Within DFT-r2SCAN, Na2Cd3GeO6 in C2/m is found to have a ΔEf of -1.51 eV/atom.
Within DFT-HSE06, In1 Li1 Mg3 Te5 in P1, triclinic is found to have a calculated Eg (direct) of 2.71 eV and a calculated Eg^SOC of 2.42 eV.
Within r2SCAN+rVV10, Al2 Cu2 S4 Se6 Si5 in C2, monoclinic is found to have a density of 3.48 g/cm3, a decomposition energy (negative if stable) of 37 meV atom⁻¹ and an atomisation energy per atom of 4.20 eV/atom.
Al4 B2 O9 in Cmc21, orthorhombic was studied in DFT-r2SCAN, where its EST (hole) equals 1.09 eV and its position of the hole polaron level relative to the valence band edge equals 2.65 eV.
the B2 Lu1 Rh2(001) surface in I4/mmm, tetragonal was studied in RPBE, where its RPBE adsorption energy of C equals 2.55 eV.
Within r2SCAN+U ΔSCF, scaled to measurement, B4 Gd2 Mg1 O10 in P21/c, monoclinic is found to have an est. first 4f-to-5d transition energy of Ce(III) in absorption of 3.27 eV.
Within DFT-r2SCAN, MnFe3PTe2Cl2 in Pc is found to have a G-modulus of 11 GPa and a tensile modulus of 29 GPa.
La1 Pt9 Y2 in R-3m, rhombohedral was studied in DFT-r2SCAN, where its B0 equals 185 GPa.
Within r2SCAN+rVV10, K4 S14 Ti3 in C2/c, monoclinic is found to have a net magnetic moment μ of 0.00 μB/atom.
Ga1 Ge1 Hf2 in Pmma, orthorhombic was studied in DFT-r2SCAN, where its net magnetic moment μ equals 0.00 μB/atom.
O4 Sn1 Zr1 in P2/c, monoclinic was studied in DFT-r2SCAN, where its G-modulus equals 79 GPa.
Within r2SCAN+U+rVV10, Cu15O14(O2) in P-1 is found to have a density of 6.46 g/cm3 and a decomposition energy (negative if stable) of 43 meV atom⁻¹.
Within r2SCAN+rVV10, the ordered Na1.5Li0.5SO4(011) surface in P-1, triclinic is found to have an ionisation energy I at the semilocal level of 5.37 eV and an EA (semi-local DFT) of -0.83 eV.
KCuO2 (potassium cuprate(III)) in Pnma, orthorhombic was studied in r2SCAN+U, where its B0 equals 37 GPa.
NaBeSb in P63/mmc was studied in r2SCAN+rVV10, where its ΔEf equals -0.29 eV/atom.
Experimentally, AgReO4 (I41/a) has a volume of 14.18 Å³/atom (297 K, diffraction). scheelite-type silver perrhenate was studied in r2SCAN+rVV10, where its volume equals 13.5 Å3/atom.
Within r2SCAN+rVV10, As1 B2 P1 in Pca21, orthorhombic is found to have a density of 4.22 g/cm3, a decomposition energy (negative if stable) of 12 meV atom⁻¹ and an atomisation energy per atom of 5.10 eV/atom.
Au5 C3 Ti4 in P63/mmc, hexagonal was studied in DFT-r2SCAN, where its net magnetic moment μ equals 0.00 μB/atom.
Within the study of doping limits (r2SCAN, against HSE06's band edges), La4 O4 S1 Te1 in P-3m1, trigonal is found to have an EF − EV at the p-type doping limit of -0.71 eV and an n-type doping limit (E_CBM − EF) of -0.37 eV.
Within DFT-r2SCAN, the Ir1 Re3 Y1 Zr1(0001) surface in P63mc, hexagonal is found to have a surface energy per unit area of 2.48 J m-2.
Within DFT-r2SCAN, the Ba1 In1 Pb1 Pd1 Rh1(112) surface in P4/nmm, tetragonal is found to have a surface energy per unit area of 0.82 J m-2.
Within r2SCAN+rVV10, Ag2 Li1 S3 Sb1 Se1 in Cm, monoclinic is found to have a ΔEf of -0.41 eV/atom.
the Cs1 Ge2 Pt1 Rh1(001) surface in I-4m2, tetragonal (slab: large) was studied in DFT-r2SCAN, where its H adsorption energy (r2SCAN) equals 0.20 eV, its *CO adsorption energy ΔE from r2SCAN equals -0.33 eV and its r2SCAN adsorption energy of H relative to that of CO equals 0.53 eV.
C2 N4 Ta1 Ti5 in Cmmm, orthorhombic was studied in DFT-r2SCAN, where its B0 equals 297 GPa.
Within r2SCAN+rVV10, Sc11 Se6 Te12 in C2/m, monoclinic is found to have a ΔEf of -1.46 eV/atom.
ThPd5Cd2 in P4/mmm was studied in DFT-r2SCAN, where its net magnetic moment μ equals 0.00 μB/atom.
Ba6CaZr(BO3)6 in R-3 was studied in r2SCAN+rVV10, where its volume equals 14.0 Å3/atom.
the Ca4 In7 O16 Rh1(10-1) surface in Pm, monoclinic was studied in DFT-r2SCAN, where its surface energy per unit area equals 1.50 J m-2.
Li2 Mg3 P4 Sn1 in I-42m, tetragonal (start: r²SCAN) was studied in G0W0@r2SCAN, where its minimum direct G0W0 band gap (r2SCAN starting point) equals 2.67 eV and its Eg,dir − Eg (G0W0 on r2SCAN) equals 0.00 eV.
Within DFT-r2SCAN, Ge1 Mn4 P1 in Pnma, orthorhombic is found to have a maximum local magnetic moment of 3.79 μB, a μ0M of 0.23 T, an abs((N_↑ − N_↓)/(N_↑ + N_↓)) at EF of 29 % and a ferromagnetic stabilization energy relative to the lowest competing magnetic order of -21 meV per magnetic atom.
Al14 Mg3 O24 in P-3m1, trigonal was studied in DFT-HSE06, where its calculated Eg (direct) equals 6.76 eV.
When GaAs (F-43m) is measured, the formation enthalpy is -0.369 eV/atom (298 K). cubic gallium arsenide was studied in r2SCAN+rVV10, where its ΔEf equals -0.44 eV/atom.